Compound & Space group & Functional & Enthalpy of formation [eV atom⁻¹] & experimental value \\
\hline
B20 PtGa & - & r2SCAN meta-GGA & -0.68 & formation enthalpy -0.5939 eV/atom (298 K, direct synthesis calorimetry) \\
orthorhombic LaNi2SnN & Cmcm & r2SCAN meta-GGA & -0.64 & - \\
tetragonal Rh5CuAl4 & P4/mmm & r2SCAN meta-GGA & -0.95 & - \\
monoclinic NaCr5Se8 & C2/m & r2SCAN meta-GGA & -0.90 & - \\
V2NiAu & P4/mmm & r2SCAN meta-GGA & -0.11 & - \\
tetragonal V5WSi2 & P-4m2 & r2SCAN meta-GGA & -0.48 & - \\
monoclinic Ca3ThPu2N6 & C2/m & r2SCAN meta-GGA & -1.50 & - \\
K2YNb5O15 & P4/mbm & r2SCAN meta-GGA & -2.96 & - \\
monoclinic HfTi2NiPd3As4 & Pm & r2SCAN meta-GGA & -0.76 & - \\
YCo4Zn8 & I4/mmm & r2SCAN meta-GGA & -0.17 & - \\
MgMn5I12 & C2/m & r²SCAN+U+rVV10 & -0.91 & - \\
CaLaNiZn & Amm2 & r2SCAN meta-GGA & -0.23 & - \\
orthorhombic VRhPd & Cmcm & r2SCAN meta-GGA & -0.34 & - \\
orthorhombic IrZnGa2 & Cmcm & r2SCAN meta-GGA & -0.34 & - \\
Rb2MgHF3 & Immm & r2SCAN meta-GGA & -2.59 & - \\
orthorhombic GdNpSe4 & Imm2 & r²SCAN+rVV10 & -1.71 & - \\
triclinic PbOsF7 & P-1 & r²SCAN+rVV10 & -2.27 & - \\
YPd2Bi & Pmmn & r2SCAN meta-GGA & -0.77 & - \\
rhombohedral NaLi2NpI6 & R3 & r²SCAN+rVV10 & -1.38 & - \\
tetragonal BiPuO4 & I4_1/amd & r2SCAN meta-GGA & -2.31 & - \\
orthorhombic Au5CdAl2 & Immm & r2SCAN meta-GGA & -0.29 & - \\
monoclinic Ba7AgAu4 & Cm & r2SCAN meta-GGA & -0.56 & - \\
tetragonal Ca2MgGe2O7 & P-42_1m & r2SCAN meta-GGA & -2.57 & - \\
orthorhombic Mg3Ni4As4 & Immm & r2SCAN meta-GGA & -0.43 & - \\
orthorhombic sodium orthostannate & Cmcm & r2SCAN meta-GGA & -1.69 & - \\
K2SbF6 & P42/mnm & r2SCAN meta-GGA & -2.70 & - \\
monoclinic NaP3O8 & C2/m & r2SCAN meta-GGA & -2.20 & - \\
La2Mg4AgAu & Amm2 & r2SCAN meta-GGA & -0.39 & - \\
Ba3Rh2IrO9 & R-3m & r2SCAN meta-GGA & -1.84 & - \\
orthorhombic Li5PuSe4 & Immm & r2SCAN meta-GGA & -1.52 & - \\
C24H16Cl2Cu2N2O2 & P-1 & r²SCAN+rVV10 & -0.10 & - \\
orthorhombic YCu5In7 & Imm2 & r2SCAN meta-GGA & -0.14 & - \\